As measured, InF3 (R-3c) has a formation enthalpy of -1189 kJ/mol.
Q: What does r²SCAN+rVV10 give for rhombohedral indium fluoride InF3 [R-3c, No. 167]?
A: The formation energy per atom is -2.84 eV per atom.

Q: What does r2SCAN meta-GGA give for hexagonal chromium cobalt arsenide CrCoAs [P-62m, No. 189] (ISPIN = 1)?
A: The formation energy per atom is 0.09 eV per atom.

Task: estimate the r2SCAN meta-GGA result for tetragonal tungsten boride W2B [I4/mcm, No. 140].
Answer: shear modulus of elasticity 168 GPa and elastic modulus (E) 435 GPa

Experiment gives NaMnPO4 (Pnma) a volume of 11.46 Å³/atom (diffraction).
Q: What does r²SCAN+U give for rhombohedral NaMnPO4 [R-3, No. 148]?
A: The volume is 13.2 Å³ per atom.

Task: estimate the r2SCAN meta-GGA result for MgNiCuSb [F-43m].
Answer: net spin moment 0.00 μB/atom

Task: estimate the r²SCAN+rVV10 result for monoclinic barium copper telluride BaCuTe2 [P2_1/c, No. 14].
Answer: theoretical density 6.45 g/cm3, energy above the convex hull of competing phases 71 meV/atom, crystal binding energy relative to isolated atoms 3.86 eV per atom and total DOS at the Fermi energy 0.11 per eV per atom

Task: estimate the r²SCAN+rVV10 result for monoclinic Hf(CN2)2 [P2/m, No. 10].
Answer: bulk modulus 58 GPa

Q: What does r²SCAN+rVV10 give for monoclinic rhenium chloride ReCl4 [P2/c, No. 13]?
A: The formation energy per atom is -0.88 eV per atom.

Task: estimate the r²SCAN+D4 result for rhombohedral SiI3 [R-3, No. 148].
Answer: theoretical density 4.00 g/cm3 and energy above the convex hull of competing phases -18 meV/atom

Q: What does r²SCAN+U give for monoclinic sodium yttrium iron oxide NaYFe2O4 [C2/m, No. 12]?
A: The net spin moment is 0.00 μB/atom.

Task: estimate the r2SCAN meta-GGA result for orthorhombic potassium chromium sulfide K3CrS4 [Fmm2, No. 42].
Answer: theoretical density 2.23 g/cm3, energy above the convex hull of competing phases 74 meV/atom, crystal binding energy relative to isolated atoms 3.34 eV per atom and total DOS at the Fermi energy 0.56 per eV per atom

Q: What does r2SCAN meta-GGA give for cubic ordered Cs0.25Rb0.75Cl [Im-3m, No. 229]?
A: The high-frequency dielectric constant ε∞ (r2SCAN) is 2.63.